Computed values

[rev-vdW-DF2] YAB (yttrium aluminium borate): isotropic shear modulus = 81.1 GPa, isotropic Young's modulus = 213 GPa, isotropic Poisson's ratio = 0.316, elastic constant C11 = 388 GPa, elastic constant C12 = 204 GPa, elastic constant C13 = 93.8 GPa [experimental value: C11 404.7 GPa (295 K, ultrasonic pulse-echo), C12 211.4 GPa (295 K, ultrasonic pulse-echo), C13 97.5 GPa (295 K, ultrasonic pulse-echo)]
[vdW-DF3-opt2] mullite-type Bi₂Ga₄O₉: calculated least direct gap = 2.84 eV [experimental value: band gap 2.75 eV (powder)]